Simulation summary

| compound | symmetry | case | method | remark | result | experimental value |
|---|---|---|---|---|---|---|
| NbOBr3 | C2/m | - | rVV10 | - | electron band mass 1.81 m0 | - |
| triphylite (LiFePO4) | - | +0.5% strain applied along the [100] axis | PET-OMat-S (machine-learned potential) | not the ground state | volume per atom 11 Å³/atom | unstrained LiFePO4 (Pnma): volume 10.41 Å³/atom (293 K, diffraction) |
| monoclinic Li2Pd2PtSN8 | C2/m, No. 12 | shear strain of +2.25% between the [010] and [001] directions | PET-OMat-S (machine-learned potential) | - | strain energy per atom 0.625 meV atom⁻¹; τ 0.748 GPa | - |
| ZrTi4N5 | I4/m | - | MACE-MPA-0 (machine-learned potential) | - | elastic stiffness constant C44 110.7 GPa; VRH Poisson's ratio 0.265; longitudinal wave speed cL in a polycrystal 8.626 km/s; transverse wave speed cT in a polycrystalline solid 4.878 km/s; Debye temperature ΘD from the average sound velocity 745.0 K | - |
| hcp Sr | P63/mmc, No. 194 | - | r2SCAN meta-GGA | without LO-TO splitting | top zone-centre optical mode 92 cm-1 | - |
| monoclinic YInGaN3 | C2/m, No. 12 | constrained to the YInAlN3 lattice | DFT (PBEsol) | - | electron band mass 0.13 m0 | - |
| monoclinic BiSbTe3 | C2/m, No. 12 | C2/m-type order, 56% pairs of dissimilar atoms | DFT-LDA | doubtful: it includes the strain energy of another functional's geometry | enthalpy of formation -0.2 eV/atom | - |
| Hf2TiC3 | P-3m1 | - | DFT (PBEsol) | - | DOS near EF (about ±0.2 eV) 0.147 states/eV per atom | - |
| Sb2Se2Te | - | nanosheet, ε_biax = +1.5% in plane | PET-OMAD-S (machine-learned potential) | without LO-TO splitting | top zone-centre optical mode 190 cm-1 | - |
| Zn4SSe2Te | Aem2 | - | DFT (PBE) | - | harmonic mean of the directional hole effective masses 0.254 m0; energy relative to the I-4 ordering 1.124 meV atom⁻¹ | - |
| B2 AgMg | Pm-3m | - | vdW-DF-C09 | - | DOS near EF (about ±0.2 eV) 0.278 states/eV per atom; average Fermi velocity 12.90 10⁵ m/s; Voigt–Reuss–Hill shear modulus 37.44 GPa; modulus of elasticity (Hill average) 96.55 GPa; elastic stiffness constant C11 98.70 GPa; elastic stiffness constant C12 65.19 GPa | C11 85 GPa, C12 56.4 GPa (at 300 K, by ultrasonic pulse-echo, on a single crystal) |
| BiAs3Se2Te4 | - | sheet | DFT-LDA | - | calculated VBM–CBM gap 0.5 eV | - |
| W3Mo3B2P2 | Amm2 | +2% biaxial strain in the (001) plane, other dimensions held | DFT (PBE) | - | DOS near EF (about ±0.2 eV) 0.568 states/eV per atom; strain energy per atom 17.83 meV atom⁻¹; average in-plane stress (σxx + σyy)/2 (tensile > 0) 10.29 GPa | - |
| tetragonal CaPt2P2 | I4/mmm, No. 139 | - | PET-OMat-S (machine-learned potential) | - | enthalpy of formation -0.8 eV/atom | - |
| CaC2-type BaO2 | - | -1% strain applied along the [100] axis | DFT (PBEsol) | - | electron band mass 0.56 m0 | - |
| MnAu2 | I4/mmm | - | DFT (PBE) | - | DOS near EF (about ±0.2 eV) 0.331 states/eV per atom; average Fermi velocity 7.850 10⁵ m/s; spin polarisation of the electronic states near the Fermi level -6.15 %; largest single-site spin moment (m_max) 3.879 Bohr magnetons; polarization-averaged intraband plasma energy 6.393 eV; intraband plasma energy for polarisation parallel to the basal plane 6.460 eV | ordered moment 3 μB (CaC2 type, for Mn) |
| trigonal VBr2 | P-3m1, No. 164 | constrained to the VI2 lattice | PBE+U | - | net magnetic moment μ 1.0 μB/atom | - |
| Ti3WAl8 | Amm2 | - | SevenNet-0 (machine-learned potential) | - | volume per atom 16 Å³/atom | - |
| trigonal NbWSe3Te | P3m1, No. 156 | - | PBE+D3(BJ) | - | volume per atom 22 Å³/atom | - |
| β-NaFeO2-type ZnGeN2 | - | (001) plane strained biaxially by +4.5% | MACE-MPA-0 (machine-learned potential) | - | strain energy per atom 51.33 meV atom⁻¹; average in-plane stress (σxx + σyy)/2 (tensile > 0) 13.91 GPa | - |
| orthorhombic CsNS | Amm2, No. 38 | - | r2SCAN meta-GGA | - | DOS near EF (about ±0.2 eV) 0.923 states/eV per atom; average Fermi velocity 2.993 10⁵ m/s | - |
| Ni4Hg3Si3 | Pm | - | SevenNet-0 (machine-learned potential) | doubtful: it relaxed to a cell whose proportions differ from the given one's by over 8%; without LO-TO splitting | top zone-centre optical mode 407 cm-1 | - |
| AlSb | F-43m | +3% uniaxial strain along [001], other dimensions held | B3LYP | - | calculated direct band gap 2.596 eV | unstrained AlSb (F-43m): smallest direct gap 2.22 eV (300 K, optical) |
| cubic Cu4SnN4 | P-43m, No. 215 | - | PET-MAD-S 1.6 (machine-learned potential) | - | enthalpy of formation 0.7 eV/atom | - |
| W3TaS2Se6 | Pm | - | GFN1-xTB (tight binding) | - | calculated VBM–CBM gap 0.0 eV | - |
| monoclinic NiCd2ZnSe4 | Pm, No. 6 | - | DFT (PBE) | - | net magnetic moment μ 0.2 μB/atom | - |
| Na2Li2AsBr | R3m | - | DFT-LDA | - | volume per atom 24 Å³/atom | - |
| tetragonal In4Te2SeS | I-4m2, No. 119 | (001) plane strained biaxially by +1.5% | DFT (PBEsol) | - | volume per atom 27 Å³/atom | - |
| Ta2V3CN4 | P3m1 | +1.2% biaxial strain in the (10-10) plane | PET-OMat-S (machine-learned potential) | - | strain energy per atom 6.680 meV atom⁻¹; average in-plane stress (σxx + σyy)/2 (tensile > 0) 8.818 GPa | - |
| monoclinic Ge4WSnO8 | P2/m, No. 10 | - | DFT (PBEsol) | - | volume per atom 14 Å³/atom | - |
| monoclinic InCuH2O2 | C2, No. 5 | - | r2SCAN+D4 | - | DOS near EF (about ±0.2 eV) 0.025 states/eV per atom | - |
| trigonal GaAlBN3 | P3m1, No. 156 | - | PBE+D2 | - | harmonic mean of the directional hole effective masses 0.753 m0 | - |